## carbon dioxide (CO2) in No. 15, external pressure of 1.5 GPa
r2SCAN+D3(BJ) results
a-axis lattice constant: 5.834 Å
b: 5.892 Å
crystallographic density Dx: 1.832 g/cm3
average nearest-neighbor distance: 1.159 Å
smallest first-neighbour distance of carbon: 1.159 Å
longest center-to-vertex distance in the C coordination polyhedron: 1.159 Å
expt.: CO2 (solid, Pa-3) at ambient pressure: density = 1.56 g/cm³ (solid)

## Ta4BaO6 in No. 123
SevenNet-0 (machine-learned potential) results
remark: without LO-TO splitting
highest phonon wavenumber at q = 0 (without LO–TO splitting): 485 1/cm

## tungsten(IV) selenide (WSe2) in No. 164, external pressure of 8 GPa
DFT-r2SCAN results
remark: doubtful: it includes the strain energy of another functional's geometry
relative enthalpy ΔH vs. the P-6m2 polymorph: 200.4 meV/atom

## V2ZnMg3O8 in No. 166, under uniaxial strain of -2.4% in the [0001] direction
DFT-r2SCAN results
cell volume per atom: 10.3 Å3/atom

## B4 magnesium selenide
DFT-HSE06 results
calculated smallest valence-to-conduction band gap at the same k-point: 3.640 eV
hole effective mass (harmonic mean over directions): 0.591 m0
expt.: MgSe (zinc blende, F-43m): band gap = 4.05 eV (300 K)

## CrMoAs2 in Pmc21, at 12 GPa
DFT (LDA) results
density of states N(E) averaged over approximately EF ± 0.2 eV: 0.793 states/eV per atom

## SnIn2MnO6 in No. 146
DFT-PBEsol results
density of states N(E) averaged over approximately EF ± 0.2 eV: 0.243 states/eV per atom
spin polarization near the Fermi level: 94.23 %
largest local spin magnetic moment μ_spin: 4.355 μB

## lead ferrotantalate (Pb2FeTaO6) in No. 123
DFT-r2SCAN results
remark: not the ground state; doubtful: the k-mesh, or the interpolation on it, may be too coarse
largest local spin magnetic moment μ_spin: 4.105 μB
expt.: Pb2FeTaO6 (alloy, R3m): ordered moment = 3.08 μB (for Fe, 10 K, neutron powder diffraction)

## Cu4NiAl5 in P4/mmm
MS1 results
remark: doubtful: it includes the strain energy of another functional's geometry
enthalpy of formation: -0.34 eV/atom

## ZnCdS2 in No. 156, biaxially strained by +2% in the (0001) plane
DFT-PBEsol results
a-axis lattice constant: 4.016 Å
unit cell dimension c: 19.31 Å
crystallographic density Dx: 4.467 g/cm3
average nearest-neighbor distance: 2.397 Å
smallest first-neighbour distance of sulfur: 2.322 Å
longest center-to-vertex distance in the S coordination polyhedron: 2.525 Å

## TaSrB4 in No. 191
MACE-MPA-0 (machine-learned potential) results
cell volume per atom: 10.7 Å3/atom

## half-Heusler MnNiSb, biaxially strained by +2.25% in the (001) plane
WC results
total magnetic moment per atom: 1.33 μB per atom
expt.: unstrained MnNiSb (cubic, F-43m): saturation moment per atom = 1.31 μB (low temperature)